We ran GGA-PBEsol on neutral P_i in triclinic ordered Al0.25Ga0.75P0.25As0.5Sb0.25 (P1) (32 atoms per supercell) and found that its total magnetic moment per cell is 1 μ_B and its largest local magnetic moment (spin contribution) is 0.179 μ_B. We ran GGA-PBE on a (100) film of Ni2Ag3 (about 8 Å thick, with Cu for the outermost Ag) and found that its largest local magnetic moment (spin contribution) is 0.217 μ_B. When Si substituting for Sb in Al4SbP3 (P-43m) (1 in 4) is calculated with GGA-PBE (remark: doubtful: it includes the strain energy of another functional's geometry), the substitution energy is 1.1 eV. When a two-dimensional crystal of 1T-HfSe2 (P-3m1) (layer count 3) is calculated with GGA-PBE, the VBM depth below vacuum is 5.4 eV. We ran GGA-PBEsol on the (11-20) surface of InGaN2 (P3m1) (5.0 Å film) and found that its VBM depth below vacuum is 5.3 eV. We ran GGA-PBEsol on a neutral Ga interstitial in GaP (C2/m) (under -1% of biaxial strain in the (11-20) plane, 36-atom cell) and found that its maximum atomic displacement in the host lattice is 0.199 angstrom. When the (11-20) surface of Ru2N (R-3m) (5.4 Å film) is calculated with WC (remark: doubtful: it includes the strain energy of another functional's geometry), the surface energy σ is 1.4 J m⁻². When trigonal In2AlSb2As (P3m1) is calculated with GGA-PBEsol, the calculated energy gap between occupied and unoccupied states is 0.000 eV. When trigonal SnSi2Ge3 (P3m1) is calculated with PET-MAD-S 1.6 (machine-learned potential), the formation enthalpy is 0.1 eV atom⁻¹. We ran GGA-PBE on orthorhombic Hf2Co3GeSi3 (Amm2) and found that its formation enthalpy is -0.5 eV atom⁻¹. When In_Si (site 5 of 5) in triclinic ordered Ge0.375Si0.625 (P1) (on 1 of 20 sublattice sites) is calculated with GGA-PBEsol, the calculated energy gap between occupied and unoccupied states is 0.000 eV. We ran GGA-PBEsol on a two-dimensional crystal of lead sulfide PbS and found that its direction-averaged hole mass mh (harmonic mean) is 0.296 m₀. When Cd_In in hexagonal indium sulfide InS (P6_3/mmc) (on 1 of 16 sublattice sites) is calculated with LDA (remark: doubtful: it includes the strain energy of another functional's geometry), the substitution energy is 1.0 eV. We ran PET-OMat-S+D3(BJ) (machine-learned potential) on BiSbS3 (Cm) and found that its formation enthalpy is -0.4 eV atom⁻¹. Experimentally, TiO2 (anatase, I41/amd) has an ionisation energy of 7.3 eV (valence band maximum relative to vacuum). We ran GGA-PBE on the (010) surface of orthorhombic titanium oxide TiO2 (Pnma) (thickness t = 3.8 Å) and found that its VBM depth below vacuum is 7.8 eV. When the (10-10) surface of gallium nitride GaN (thickness t = 5.5 Å) is calculated with LDA (remark: doubtful: it includes the strain energy of another functional's geometry), the surface energy σ is 2.0 J m⁻². In experiments on bulk PbBr2 (Pnma), the band gap is 4.1 eV (8 K, two-photon excitation spectroscopy). We ran rev-vdW-DF2 on a two-dimensional crystal of orthorhombic lead bromide PbBr2 (Cmce) (layer count 2) and found that its calculated direct band gap is 2.726 eV. We ran MACE-MPA-0 (machine-learned potential) on the (110) surface of tetragonal Ru-Pt-Ni compound Ru2PtNi (P4mm) (thickness t = 3.8 Å) and found that its surface energy σ is 2.3 J m⁻². When orthorhombic ordered Mg0.5Zn0.5S0.5Se0.5 (I2_12_12_1) is calculated with WC (remark: doubtful: it includes the strain energy of another functional's geometry), the enthalpy of mixing ΔH_mix from the P-4m2 end members Zn2SSe and Mg2SSe is 11.04 meV per atom. When the (100) surface of monoclinic cobalt nickel silicide CoNiSi4 (C2/m) (thickness t = 12.4 Å) is calculated with GGA-PBE, the density of states within about 0.2 eV of the Fermi energy is 0.266 states/eV per atom. When the (111) surface of LaIn3 (Pm-3m) (11.1 Å film) is calculated with GGA-PBEsol, the work function is 3.7 eV. We ran PET-OMAD-S (machine-learned potential) on orthorhombic ordered GaP0.5As0.5 (Pmn2_1) and found that its atomic volume is 21 A^3/atom. We ran PET-OMat-S (machine-learned potential) on neutral In_Al in cubic ordered Al0.25In0.75P (P-43m) (32-atom supercell, elemental reference states) and found that its defect formation energy is 0.8 eV. We ran LDA on neutral Mo_Hf in cubic Laves phase HfMo2 (24 atoms per supercell) and found that its density of states within about 0.4 eV of the Fermi energy is 0.691 states/eV per atom.